Calculated properties

DFT (LDA) gives beta-BaHfP<sub>2</sub>O<sub>8</sub> a m<sub>e</sub>* of 0.67 m₀. PET-OMAD-S (machine-learned potential) gives the lithium titanium rhodium germanide LiTiRhGe (#216) (on the lattice of LiHfRhGe) an isotropic aggregate V<sub>P</sub> of 5.005 km s⁻¹, a v<sub>t</sub> (polycrystal) of 2.702 km s⁻¹ and a θ<sub>D</sub> from the mean sound velocity of 366.7 K. SCAN+rVV10 predicts that SnGeSi8 (Imm2) (+1% uniaxial strain along [001]) has an atomic volume of 21.5 Å3/atom. SevenNet-0 (machine-learned potential) gives the Mn-Al compound MnAl<sub>5</sub> (#189) a formation energy per atom of -0.15 eV atom⁻¹. DFT (LDA) gives CBrN (#107) a C11 of 6.43 GPa, a C12 of 7.52 GPa, a C13 of 1.59 GPa, a C33 of 110.4 GPa and a C44 of -1.90 GPa. PBEsol+D3 predicts that the sodium indium oxide NaInO<sub>2</sub> (#166) (-2.4% uniaxial strain along [1-100]) has an atomic volume of 12.2 Å3/atom. DFT-HSE06 predicts that Ag2UO4 (Cmmm) has a calculated band gap of 2.43 eV. PBE+U predicts that the Eu-Ti-Fe compound EuTi<sub>4</sub>Fe<sub>8</sub> (#139) has a lattice parameter along the a axis of 8.772 angstrom and a lattice constant c of 4.763 angstrom. DFT-r2SCAN gives BaYCuNiO<sub>5</sub> (#99) an average DOS within approximately ±0.2 eV of the Fermi level of 0.412 states/eV per atom. DFT-HSE06 gives the plutonium boride PuB<sub>12</sub> (#225) an average DOS within approximately ±0.4 eV of the Fermi level of 0.103 states/eV per atom, a spin polarization around the Fermi energy of 15.33 % and a highest spin moment of any atom of 4.322 μB. optB88-vdW gives Pd3Ag2Sb (Cmmm) a formation energy per atom of -0.17 eV atom⁻¹. DFT-HSE06 gives the manganese cobalt germanide MnCo<sub>2</sub>Ge (#225) (+0.8% biaxial strain in the (001) plane) a calculated band gap of 0.00 eV. Measurements on unstrained MnCo2Ge (L21 Heusler, Fm-3m) find a band gap of 0 eV (metallic, no gap). rMS-RPBEl gives ordered Mg<sub>6</sub>ZnIn<sub>1.5</sub>Ga<sub>0.5</sub> (#174) (+2% biaxial strain in the (10-10) plane) an average DOS within approximately ±0.4 eV of the Fermi level of 0.391 states/eV per atom. M06-SX gives MgCdZnSe3 (Imm2) a calculated minimum direct energy gap of 2.507 eV. DFT-PBEsol predicts that the strontium manganese nickel germanide SrMnNiGe<sub>2</sub> (#5) has a formation energy per atom of -0.40 eV atom⁻¹. r2SCAN+rVV10 gives La<sub>2</sub>SeO<sub>5</sub> (#39) an atomic volume of 16.5 Å3/atom. N12 gives the Y-Sc-Mg compound YScMg<sub>6</sub> (#123) an average DOS within approximately ±0.2 eV of the Fermi level of 0.930 states/eV per atom. PET-OMat-S (machine-learned potential) gives the lanthanum platinum oxide La<sub>4</sub>PtO<sub>8</sub> (#65) an atomic volume of 14.7 Å3/atom. EV93 gives InGa<sub>3</sub>N<sub>3</sub>As (#160) (remark: doubtful) an average DOS within approximately ±0.2 eV of the Fermi level of 0.149 states/eV per atom. DFT-HSE06 predicts that ScB<sub>3</sub>N<sub>4</sub> (#215) (P-42m order) (remark: doubtful: a label or description may not fit the structure that was computed) has a calculated band gap of 4.22 eV. DFT-PBEsol predicts that the Ru-Pt-Co-Al compound RuPtCoAl<sub>3</sub> (#99) (+1.5% biaxial strain in the (001) plane) has a lattice parameter along the a axis of 3.032 angstrom, a lattice constant c of 8.587 angstrom, a density of 9.173 g/cm3, a mean distance to the closest neighbouring atom of 2.544 angstrom, a shortest Co–neighbor distance in the first coordination shell of 2.494 angstrom and a longest Co–X distance (X = first-shell neighbor) of 3.032 angstrom. DFT-r2SCAN predicts that Sr2AgO2Br (R-3m) has an atomic volume of 23.3 Å3/atom. optPBE-vdW predicts that Y3MnAl3Sn2 (P-62m) has a net magnetic moment μ of 0.18 μ_B/atom. PET-MAD-S 1.6 (machine-learned potential) predicts that γ-TiCu (#129) (+0.75% shear strain between [110] and [001]) has a strain energy per atom of 0.240 meV atom⁻¹ and a tangential stress of 0.694 GPa.